DFT results

Y3LuC3 (space group Cc)
functional: SevenNet-l3i5 (machine-learned potential)
remark: without LO-TO splitting
highest zone-center phonon frequency: 508 cm⁻¹

trigonal Al6 As3 In2 N5 (space group P3m1)
functional: PET-OMAD-S (machine-learned potential)
bulk modulus: 85 GPa

rhombohedral F6 Ga1 Sb1 (space group R-3)
functional: DFT (r2SCAN)
elastic constant C44: 42.60 GPa
Poisson's ratio (Hill average): 0.130
longitudinal speed of sound in a polycrystal: 3.383 km/s
transverse speed of sound in a polycrystal: 2.206 km/s
elastic Debye temperature: 298.2 K

trigonal Li1 Na1 Se2 Zn1 (space group P3m1)
functional: DFT-PBEsol
elastic constant C13: 17.36 GPa
elastic constant C33: 54.10 GPa
elastic constant C44: 17.19 GPa
Poisson's ratio (Hill average): 0.262
longitudinal speed of sound in a polycrystal: 3.947 km/s
transverse speed of sound in a polycrystal: 2.243 km/s

Ta3NbW2C3 (space group P3m1), P3m1 order with 12% unlike pairs
functional: PET-OMAD-S (machine-learned potential)
volume: 13.2 Å³ per atom

monoclinic F8 Ge1 Pb2 (space group C2/m)
functional: PET-MAD-S 1.6 (machine-learned potential)
formation energy: -2.67 eV per atom

orthorhombic Nb1 Ni1 Si1 (space group Imma)
functional: DFT (r2SCAN)
density: 7.664 g/cm³
mean distance to the nearest neighbour: 2.511 Å
lattice constant a: 4.773 Å
lattice constant b: 4.891 Å
lattice constant c: 6.672 Å
shortest distance from Ni to another atom: 2.386 Å

orthorhombic Au4 In1 Sb3 (space group Cmmm), -1.5% isotropic strain within the (010) plane
functional: DFT-PBEsol
density of states within about 0.2 eV of the Fermi level: 0.451 states/eV per atom
energy relative to the unstrained cell: 6.096 meV/atom
mean in-plane stress, positive in tension: -2.966 GPa

tetragonal Al1 Bi2 La1 O6 (space group P4/mmm)
functional: MS0
density of states within about 0.2 eV of the Fermi level: 0.070 states/eV per atom

Mg2ZrCu (space group I4/mmm)
functional: EAM (force field)
remark: without LO-TO splitting
highest zone-center phonon frequency: 325 cm⁻¹

HfMnC (space group P-62m), -1.6% biaxial strain in the (0001) plane
functional: DFT (r2SCAN)
volume: 10.8 Å³ per atom

orthorhombic Cd1 K1 Pr1 Se3 (space group Cmcm)
functional: MACE-MPA-0 (machine-learned potential)
volume: 31.5 Å³ per atom

tetragonal scheelite BiVO4 (space group I41/a)
functional: DFT (r2SCAN)
mean electron effective mass: 1.12 electron masses

orthorhombic Ir1 Mn1 Ni1 V1 (space group Pmmm)
functional: DFT-PBEsol
remark: doubtful
orbital moment of the most magnetic element: 0.024 μB
shear modulus (Hill average): 146.9 GPa
Young's modulus (Hill average): 366.5 GPa
Poisson's ratio (Hill average): 0.247
longitudinal speed of sound in a polycrystal: 5.955 km/s
transverse speed of sound in a polycrystal: 3.450 km/s

cubic cesium silicofluoride (Cs2SiF6) (space group Fm-3m)
functional: DFT (LDA)
mean electron effective mass: 0.50 electron masses

monoclinic C2 Lu2 N4 O1 (space group C2/c)
functional: DFT (r2SCAN)
remark: doubtful
hole mass (harmonic mean over directions): 1.546 m_e

orthorhombic Fe3 Mn1 Ni3 Pt1 (space group Imm2)
functional: DFT (r2SCAN)
net magnetic moment: 1.90 μB per atom

rhombohedral KNbO3 (space group R3m), -1.5% biaxial strain in the (11-20) plane
functional: SCAN+rVV10
remark: doubtful
hole mass (harmonic mean over directions): 1.514 m_e

tetragonal F6 Hf1 Nb1 (space group P4/mmm), P4/mmm ordered phase, 33% dissimilar pairs
functional: OFR2
calculated band gap: 0.00 eV

orthorhombic manganese tetraboride (MnB4) (space group Immm), +1% isotropic strain within the (001) plane
functional: DFT (r2SCAN)
density of states within about 0.2 eV of the Fermi level: 0.099 states/eV per atom
spin polarisation near the Fermi level: -22.37 %
largest spin moment on one atom: 0.720 μB

ZrNbPd12Sb2 (space group I4/mmm)
functional: DFT-PBEsol
volume: 15.6 Å³ per atom

orthorhombic germanium(II) sulfide, [010], [001] shear strain component = +1.8%
functional: rev-vdW-DF2
calculated smallest direct gap: 1.141 eV
experiment: unstrained GeS (Pnma): smallest direct gap 1.7 eV (single crystal, 20 K, photoreflectance)

tetragonal Co2 K1 S2 (space group I4/mmm)
functional: r2SCAN+rVV10
formation energy: -0.80 eV per atom

tetragonal F1 I1 K1 (space group I4/mmm)
functional: PET-MAD-S 1.6 (machine-learned potential)
formation energy: -2.01 eV per atom

monoclinic O10 P3 Sn2 (space group Cm), fixed Pb2P3O10 cell
functional: vdW-DF-C09
remark: doubtful: the average over energy may be far from the value at the Fermi level itself, and can even change the other way
density of states within about 0.4 eV of the Fermi level: 0.229 states/eV per atom

tetragonal Mg1 Se4 Y2 (space group I-4), fixed MgIn2Se4 cell
functional: DFT-PBEsol
calculated smallest direct gap: 2.333 eV

Ir3AgCu4 (space group Pmm2)
functional: SevenNet-l3i5 (machine-learned potential)
volume: 13.9 Å³ per atom

tetragonal Bi1 In1 O8 Ta2 (space group I-4), fixed InBiV2O8 cell
functional: hybrid DFT (HSE06)
calculated band gap: 3.13 eV

tetragonal O6 Pb1 Sr1 Ti2 (space group I-42m), P = 4 GPa
functional: GW (G0W0@PBEsol)
calculated smallest direct gap: 3.589 eV

triclinic Br4 C4 S3 (space group P-1), +0.75% isotropic strain within the (010) plane
functional: rVV10
energy relative to the unstrained cell: 0.160 meV/atom
mean in-plane stress, positive in tension: 0.153 GPa

Cl (space group C2/m)
functional: rVV10
volume: 26.9 Å³ per atom
experiment: Cl (Cmce): volume 28.35 Å³/atom (100 K, diffraction)

monoclinic Mg1 Pb1 Sn2 Te4 (space group P2/m)
functional: DFT (r2SCAN)
volume: 31.7 Å³ per atom